DFT results

[GGA-PBEsol] rhombohedral CdSSe3Sn3 [R3m]: calculated Eg = 0.00 eV
[r²SCAN] tetragonal Al2Ta3 [P4/mbm]: calculated Eg = 0.00 eV
[r2SCAN+D4] Ca3MgAs2N6 [P1]: calculated Eg = 3.01 eV
[HSE] tetragonal AlB4N5 [I-4]: calculated Eg = 5.38 eV
[GW (G₀W₀@PBE)] hexagonal InO3Sc [P6_3/mmc]: calculated Eg = 3.59 eV
[evGW@r2SCAN] wurtzite CdSe [P63mc]: calculated Eg = 1.66 eV; vs observed: band gap = 1.74 eV (α, 298 K)
[HSE] ScAsO4 [P2/c]: calculated Eg = 4.58 eV
[GGA-PBEsol] CuPt-type AlInP2, uniaxial strain ε = +2% along [0001]: calculated Eg = 1.16 eV; vs observed: Al0.5In0.5P (alloy, F-43m): smallest direct gap = 2.61 eV (film, 6e+17 carriers per cm³, p-type cladding layer in laser structure, photoreflectance)
[LDA (VWN)] orthorhombic F3KLi2 [Immm]: calculated Eg = 6.90 eV
[evGW0@r2SCAN] orthorhombic O8SiTiZr2 [C222]: calculated Eg = 5.03 eV
[r2SCAN+SOC] tetragonal Cl4Na2Yb [I4/mmm]: calculated Eg = 0.00 eV
[HSE] orthorhombic Fe2GaY2 [Immm], lattice fixed to that of Y2Ru2Ga: calculated Eg = 0.00 eV
[TASK] monoclinic AuCl2INaRb3 [Pm], +0.75% shear deformation between [100] and [010]: calculated Eg = 5.22 eV
[optB88-vdW] monoclinic Br2GeI [C2/m], P = 6 GPa: calculated Eg = 1.28 eV
[r2SCAN+SOC] orthorhombic GeIrMo [Imma]: calculated Eg = 0.00 eV
[HSE] Ga2GeS [R-3m]: calculated Eg = 0.00 eV
[CAM-B3LYP+SOC] Ga2NAs [P-4m2]: calculated Eg = 3.10 eV
[PBEsol+DMFT] Li2TiTeO6 [R3]: calculated Eg = 4.39 eV; vs observed: Li2TiTeO6 (Pnn2): band gap = 3.67 eV
[HSE06+D3] trigonal S2Se4SiSn2 [P3m1], P = 3 GPa: calculated Eg = 0.87 eV
[HSE] tetragonal Br4Fr2ISb [I4mm]: calculated Eg = 3.33 eV
[LDA] orthorhombic CoIrMoW [Pmmm]: calculated Eg = 0.00 eV
[GGA-PBEsol] monoclinic AgAl2IS3 [Cm], lattice fixed to that of AgGa2S3I: calculated Eg = 1.74 eV
[PBEsol+DMFT] Rh2Ni3 [Immm]: calculated Eg = 0.00 eV
[revPBE0] Cu2NiZrO4 [P2/m]: calculated Eg = 3.87 eV